Calculated properties

1. rock-salt barium selenide (Fm-3m, cubic): vdW-DF-C09 mean atomic volume 35.4 Å^3/atom [lab value: volume 35.94 Å³/atom (diffraction)]
2. VZrC2 (P4/mmm, tetragonal): GGA-PBE mean atomic volume 11.1 Å^3/atom
3. C15 Laves phase V2Ta, +2% biaxial strain in the (001) plane: PET-OMAD-S (machine-learned potential) mean atomic volume 14.8 Å^3/atom [lab value: unstrained V2Ta (Fd-3m): volume 15.29 Å³/atom (diffraction)]
4. Al4Co (I4/m, tetragonal): r²SCAN mean atomic volume 13.8 Å^3/atom
5. 2H-tin(IV) sulfide: PBE+D3(BJ) mean atomic volume 22.5 Å^3/atom
6. AlGa3Sb4 (P-43m): GGA-PBEsol mean atomic volume 28.7 Å^3/atom
7. ordered Hf0.25Ti0.75N (P-6m2, hexagonal): PET-MAD-S 1.6 (machine-learned potential) mean atomic volume 10.0 Å^3/atom
8. ordered Mg0.5Zn0.5S0.5Se0.5 (P3m1, trigonal): LDA mean atomic volume 21.6 Å^3/atom
9. hexagonal lanthana (P-3m1, trigonal), at 2 GPa: r²SCAN mean atomic volume 16.1 Å^3/atom [lab value: La2O3 (Ia-3) at ambient pressure: volume 18.62 Å³/atom (diffraction)]
10. aurous sulfide (Pn-3m, cubic): rSCAN mean atomic volume 24.5 Å^3/atom [lab value: volume 21.09 Å³/atom (diffraction)]
11. InPd2Au (P-3m1, trigonal): AM05 mean atomic volume 16.8 Å^3/atom
12. antifluorite sodium sulphide, -1.5% biaxial strain in the (110) plane: PW91 mean atomic volume 23.0 Å^3/atom [lab value: unstrained Na2S (Fm-3m): volume 23.39 Å³/atom (diffraction)]
13. sodium iron arsenide (P4/nmm, tetragonal): GGA-PBEsol mean atomic volume 17.1 Å^3/atom
14. ZnBeS2 (P-4m2, tetragonal), -2.4% uniaxial strain along [001]: GGA-PBEsol mean atomic volume 16.4 Å^3/atom
15. ordered Ta0.75Nb0.25C (P4/mmm, tetragonal): GGA-PBEsol mean atomic volume 11.0 Å^3/atom
16. cubic BAs (F-43m), +1% biaxial strain in the (001) plane: GGA-PBE mean atomic volume 14.1 Å^3/atom [lab value: unstrained BAs (F-43m): volume 13.63 Å³/atom (diffraction)]
17. GaBPSb (P3m1, trigonal): PET-OMAD-S (machine-learned potential) mean atomic volume 18.9 Å^3/atom
18. AlB2N2P (P3m1), +1.5% biaxial strain in the (0001) plane: GGA-PBEsol mean atomic volume 9.7 Å^3/atom
19. AgPt (P4/mmm): PET-OMAD-S (machine-learned potential) mean atomic volume 15.7 Å^3/atom
20. lanthanum sulfide chloride (P4/nmm, tetragonal): PET-OMat-S+D3(BJ) (machine-learned potential) mean atomic volume 23.1 Å^3/atom [lab value: LaSCl (Pbcm): volume 28.01 Å³/atom (diffraction)]
21. alpha-lithium aluminum oxide (R-3m, rhombohedral), at 3 GPa: PBE+D4 mean atomic volume 7.9 Å^3/atom [lab value: LiAlO2 (P41212) at ambient pressure: volume 10.43 Å³/atom (345 K, diffraction)]
22. GaIn2N3 (P-3m1, trigonal), +1% biaxial strain in the (0001) plane: GFN1-xTB (tight binding) mean atomic volume 13.2 Å^3/atom
23. W2RhTa (P4/mmm, tetragonal): PET-OMat-S (machine-learned potential) mean atomic volume 16.3 Å^3/atom
24. BaCu2As2 (I4/mmm): r²SCAN mean atomic volume 20.8 Å^3/atom